## ZrGeTe (space group #129)
DFT-PBEsol results
atomic volume: 21 Å³/atom
lab value: volume = 21.42 Å³/atom (diffraction)

## MgNi₂Ga (space group #123)
HISS results
remark: doubtful: it relaxed to a cell whose proportions differ from the given one's by over 8%
electronic DOS in a window of about ±0.2 eV centered on the Fermi energy: 0.295 states/eV per atom
⟨v_F⟩: 8.504 10⁵ m/s
Hill-averaged shear modulus G_H: 50.49 GPa
Hill Young's modulus E_H: 135.0 GPa
elastic tensor component C11: 242.8 GPa
elastic tensor component C12: 50.90 GPa